DFT results

rock-salt SrO in No. 225, (001) in-plane biaxial strain of +0.8%
functional: PET-OMat-S (machine-learned potential)
mean atomic volume: 17.8 A^3/atom
measured: unstrained SrO (Fm-3m): volume = 14.99 Å³/atom (diffraction)